{"compound": "monoclinic nickel tungstate", "system": "+4.5% uniaxial strain along [010]", "method": "PET-OMat-S (machine-learned potential)", "atomic volume [Å³ per atom]": 11.4, "expt.": "unstrained NiWO4 (P2/c): volume = 10.65 Å³/atom (diffraction)"}
{"compound": "zirconium trisulfide", "space_group": "No. 11", "system": "-1.5% uniaxial strain along [001]", "method": "PET-OMat-S+D3(BJ) (machine-learned potential)", "atomic volume [Å³ per atom]": 19.9}